Computed values

CdZnSe2 (P-4m2) (-1% biaxial strain in the (001) plane) was studied in DFT-HSE06, where its computed Eg (direct) equals 1.812 eV. Experiment gives unstrained CdZnSe2 (alloy, F-43m) a band gap of 2.1 eV (experimental value quoted from Adachi's 2009 compilation).
Fe8Co2AlSn (No. 139) was studied in DFT-r2SCAN, where its D_calc equals 7.885 g/cc, its avg. NN distance rNN equals 2.499 Å, its a-axis lattice constant equals 4.214 Å, its unit-cell parameter c equals 16.85 Å and its average Al-site bond length (14 nearest neighbors) equals 2.752 Å.